First-principles data

| Crystal | Space group | System | Theory | Remark | Result | experiment |
|---|---|---|---|---|---|---|
| praseodymium iron antimonide (Pr4Fe3Sb8) | I-42m, #121 | - | DFT-PBE | - | formation energy -0.61 eV/atom | - |
| niobium hafnium oxide (NbHf3O8) | C222, #21 | - | DFT-PBEsol | - | lattice constant a 5.628 Å; lattice constant b 10.29 Å; lattice constant c 5.622 Å; density 7.717 g/cm³; mean distance to the nearest neighbour 2.037 Å; shortest distance from Hf to its first shell of neighbours 2.044 Å | - |
| GaB2N2P | P3m1, #156 | - | DFT-PBE | - | hole mass (harmonic mean over directions) 0.381 m_e; shear modulus (Hill average) 115.4 GPa; Young's modulus (Hill average) 289.1 GPa; elastic constant C11 317.5 GPa; elastic constant C12 163.8 GPa | - |
| magnesium cadmium cobalt oxide (MgCdCo2O4) | R3m, #160 | - | vdW-DF-C09 | - | density of states within about 0.2 eV of the Fermi level 0.624 states/eV per atom; spin polarisation near the Fermi level -76.21 %; largest spin moment on one atom 2.454 μB | - |
| cesium lithium cadmium fluoride (CsLiCdF4) | P4/mmm, #123 | in the unit cell of CsLiZnF4 | DFT-PBE | - | theoretical band gap 3.17 eV | - |
| K-Y-Ag compound KYAg8 | C2/m, #12 | -1.5% (001) biaxial strain | DFT-PBE | - | density of states within about 0.2 eV of the Fermi level 0.350 states/eV per atom; mean in-plane stress, positive in tension -0.411 GPa | - |
| ZnGa2Se4 | C2 | - | PBE+D3(BJ) | - | theoretical band gap 1.49 eV | ZnGa2Se4 (defective stannite, I-42m): band gap 2.32 eV (single crystal, 298 K, optical absorption) |
| Pd-Au-In-Sn compound Pd2Au3In2Sn3 | P2/m, #10 | - | DFT-PBEsol | - | formation energy -0.18 eV/atom | - |
| Hg2SSe | P-4m2, #115 | +1% [001] uniaxial strain, lateral dimensions fixed | DFT-PBE | - | lowest optical phonon at the zone centre (negative if imaginary) 20.55 cm⁻¹ | - |
| Sn3GeO8 | C2/m, #12 | -1.5% [100] uniaxial strain | DFT-PBE | - | volume 11.8 Å³/atom | - |
| CoSi | Pnma | - | RPBE | - | volume 11.8 Å³/atom | - |
| titanium tungsten tantalum carbide (TiWTaC3) | P3m1, #156 | - | DFT-PBE | doubtful: it includes the strain energy of another functional's geometry | formation energy -0.50 eV/atom | - |
| orthorhombic KNbO3 | - | [001]–[010] shear strain: +1.5% | DFT-PBE | - | mean electronic relative permittivity 5.142 | unstrained KNbO3 (Amm2): electronic permittivity 4.69 |
| NiAuIn2 | P2/m | - | PET-OMat-S (machine-learned potential) | - | lowest optical phonon at the zone centre (negative if imaginary) 39.76 cm⁻¹ | - |
| potassium scandium chloride (K3ScCl6) | Fm-3m, #225 | - | AM05 | - | theoretical band gap 4.08 eV | - |
| LaYO3 | P3m1 | -2.25% uniaxial strain along [1-100] | MACE-MPA-0 (machine-learned potential) | - | energy relative to the unstrained cell -0.018 meV/atom; uniaxial stress, positive in tension -0.527 GPa | - |